First-principles data

Crystal & Space group & Case & Method & Remark & Result & measured \\
\hline
Mg5CuIn & P4/mmm, no. 123 & - & rSCAN & - & atomic volume 20.8 Å³/atom & - \\
Sr2LuFeO6 & Fm-3m, no. 225 & (001) plane strained biaxially by -2% & MACE-MPA-0 (machine-learned potential) & not the ground state & atomic volume 12.9 Å³/atom & - \\
MgV2S4 & Pnnm & - & r²SCAN & - & atomic volume 16.5 Å³/atom & - \\
wolframite-type ScTaO4 & P2/c & +2.4% uniaxial strain along [010], other dimensions held & evGW0@r2SCAN & - & theoretical VBM–CBM gap 6.36 eV & - \\
Ti2Mo5Co & Pmmm, no. 47 & - & HSE06 & - & formation energy from the elements -0.10 eV/atom & - \\
CaLa2TiO6 & R-3, no. 148 & with the lattice vectors of CaLa2ZrO6 & DD-r2SCANH & - & theoretical lowest direct bandgap 5.442 eV; median optical transition energy 9.748 eV & - \\
ScB3N4 & Cm, no. 8 & - & revPBE0 & - & theoretical VBM–CBM gap 3.16 eV & - \\
Ca3CdO4 & R-3m, no. 166 & - & SevenNet-0 (machine-learned potential) & - & lowest ω_opt(Γ) (< 0 if imaginary) 49.21 cm⁻¹ & - \\
RbCdCO3F & P-6m2, no. 187 & - & HSE06@PBE & - & theoretical VBM–CBM gap 3.51 eV & optical gap = 5.05 eV (powder, diffuse reflectance) \\
Ruddlesden–Popper Sr3Ti2O7 & I4/mmm, no. 139 & -4.5% biaxial strain in (110), no Poisson relaxation & r²SCAN & - & nearest-neighbor distance averaged over all atoms 2.039 angstrom; minimum distance from Sr to its nearest neighbors 2.324 angstrom; longest Sr–neighbour distance in the first coordination sphere 2.773 angstrom & - \\
SrAg3 & R-3m, no. 166 & - & HSE12s & - & theoretical VBM–CBM gap 0.00 eV & - \\
LuCu2O4 & I41/a & - & vdW-DF-cx & - & total magnetic moment per atom 0.00 μ_B/atom & - \\